* orthorhombic Ta$_{3}$NbRh$_{4}$In$_{2}$ [Amm2], -0.8% biaxial strain in the (010) plane: PET-OMAD-S (machine-learned potential) atomic volume 16.4 Å³ per atom
* hexagonal NaAgS [P$\bar{6}$m2]: DFT-PBEsol atomic volume 20.8 Å³ per atom
* tetragonal ordered Rb$_{2}$S$_{0.5}$Se$_{0.5}$ [P4/mmm]: DFT-r2SCAN atomic volume 41.2 Å³ per atom
* rhombohedral MgCd$_{3}$S$_{2}$Se$_{2}$ [R3m], at 3 GPa: vdW-DF3-opt1 atomic volume 24.9 Å³ per atom
* trigonal TlSbTeO$_{6}$ [P312]: DFT-r2SCAN atomic volume 16.7 Å³ per atom
* tetragonal MgNi$_{2}$In [P4/mmm]: r2SCAN+SOC atomic volume 14.4 Å³ per atom
* orthorhombic Ca$_{2}$AsN$_{3}$ [Cmc2$_{1}$]: DFT-PBEsol atomic volume 14.9 Å³ per atom
* monoclinic HfW$_{2}$TiSi$_{4}$ [Pm]: MACE-MPA-0 (machine-learned potential) (remark: doubtful: it relaxed to a cell whose proportions differ from the given one's by over 8%) atomic volume 15.0 Å³ per atom
* monoclinic WO$_{3}$ [P2$_{1}$/c], +1% uniaxial strain along [010]: r2SCAN0+SOC atomic volume 13.2 Å³ per atom; vs observed: unstrained WO3 (P21/c): volume 13.22 Å³/atom (diffraction)
* orthorhombic TaRh$_{2}$ [Cmcm], -3.6% biaxial strain in the (010) plane: r2SCAN+SOC atomic volume 14.6 Å³ per atom
* trigonal ZrSn$_{2}$S$_{3}$Se$_{3}$ [P3m1]: rVV10 atomic volume 25.2 Å³ per atom
* triclinic As$_{4}$S$_{3}$O [P1]: HSE06+D3(BJ) atomic volume 20.8 Å³ per atom
* B2PAs [P-4m2], at 4 GPa: r2SCAN+D3(BJ) atomic volume 12.2 Å³ per atom
* Zr2AuAg [Pmmm]: PET-OMat-S (machine-learned potential) (remark: doubtful: it relaxed to a cell whose proportions differ from the given one's by over 8%) atomic volume 19.9 Å³ per atom
* cubic VMo [Pm$\bar{3}$m]: mBEEF atomic volume 14.1 Å³ per atom
* tetragonal LaAuZnGa$_{2}$ [I$\bar{4}$m2]: vdW-DF-cx atomic volume 20.0 Å³ per atom
* Mg2Cd3S4Se [Imm2], -0.75% biaxial strain in the (001) plane: PET-OMAD-S (machine-learned potential) atomic volume 24.4 Å³ per atom
* tetragonal HfTiNbAu [P4mm]: DFT-r2SCAN atomic volume 18.3 Å³ per atom
* hexagonal Nb$_{4}$Au$_{3}$ [P6/mmm]: DFT-r2SCAN atomic volume 17.8 Å³ per atom
* tetragonal AgInS$_{2}$: HISS atomic volume 24.5 Å³ per atom; vs observed: volume 24.16 Å³/atom (diffraction)
* tetragonal PbTa$_{2}$O$_{6}$ [P4/mmm], +2.25% uniaxial strain along [001]: r2SCAN+rVV10 atomic volume 13.9 Å³ per atom
* cubic MgLaScIn [F$\bar{4}$3m]: DFT-PBEsol atomic volume 25.6 Å³ per atom
* rhombohedral ordered CdS$_{0.2}$Se$_{0.8}$ [R3m]: BLYP+U atomic volume 30.9 Å³ per atom
* rhombohedral In$_{2}$CoNiSb$_{2}$ [R3m], +1% biaxial strain in the (10-10) plane: PET-OMat-S (machine-learned potential) atomic volume 20.4 Å³ per atom